Calculated properties

TbNi2Ge2 (space group I4/mmm); r²SCAN; V/N 15.9 Å^3/atom
Zr6As2O (space group C2/m); r²SCAN; V/N 18.5 Å^3/atom
PtS2 (space group P-3m1, No. 164); HSE06+D3; V/N 17.1 Å^3/atom; vs expt.: volume = 18.26 Å³/atom (diffraction)
ScMnSi (space group Pnma, No. 62); r²SCAN; V/N 16.5 Å^3/atom